First-principles data

PET-OMat-S (machine-learned potential) run on GeBiSb₃Se₇ [P3m1, No. 156], Se_Sb× center (site 3 of 3), 36-atom cell, chemical potentials of the pure elements (remark: doubtful: it includes the strain energy of another functional's geometry) finished: formation energy E_f = 1.35 eV
PBE+D3 run on ordered BaSi₁.₅Ge₀.₅(010) surface [Imm2, No. 44], 9.4 Å thick film finished: DOS within ~0.2 eV of E_F = 0.396 states/eV per atom
DFT-PBE run on thortveitite-type Mg₂As₂O₇(110) surface [C2/m, No. 12], 15.5 Å thick film finished: electron affinity (EA) = 4.32 eV
DFT (LDA) run on WHfO₄ [Pmn2₁, No. 31] finished: DOS within ~0.4 eV of E_F = 0.358 states/eV per atom
DFT-PBEsol run on H4PF [P63mc], S substituting for F, 1 in 6 finished: substitution energy E_sub = 4.83 eV
DFT (r2SCAN) run on B2 IrAl [Pm-3m] (remark: doubtful) finished: DOS within ~0.2 eV of E_F = 0.204 states/eV per atom
DFT-PBEsol run on B27-TiB finished: a-axis length = 6.063 Å, b-axis length = 3.033 Å, lattice parameter c = 4.528 Å, crystal density = 4.680 g/cm³, mean nearest-neighbour distance = 2.070 Å, shortest nearest-neighbor distance = 1.804 Å; vs experiment: a = 6.12, b = 3.06, c = 4.56 Å (diffraction, on the paper's own axes), density 4.5 g/cm³
r2SCAN+rVV10 run on 3R-WS2 [R3m], sheet, 2 layers (remark: doubtful) finished: ionization potential (IP) = 5.50 eV; vs experiment: WS2 (R3m): ionisation energy 5.74 eV (film, 1 layer)
r2SCAN+D4 run on Au [Fm-3m], (311) surface, 6.2 Å film (remark: doubtful: it includes the strain energy of another functional's geometry) finished: surface energy = 1.28 J m-2; vs experiment: Au (Fm-3m): mean surface energy 1.41 J/m² (at melting point, in vacuum, zero creep)
rev-vdW-DF2 run on ordered GaTe₀.₅Se₀.₅ [R3m, No. 160], freestanding sheet, 2 monolayers (remark: doubtful) finished: electron affinity (EA) = 4.18 eV
PET-OMat-S (machine-learned potential) run on Sn2SiGe3 [Cm], (010) surface, 4.2 Å film, hydrogen-capped finished: γ (relative to bulk and molecular H₂) = 0.242 J m-2
WC run on InAg(112̄0) surface [P6̄m2, No. 187], 4.9 Å thick film (remark: doubtful: it includes the strain energy of another functional's geometry) finished: surface energy = 0.84 J m-2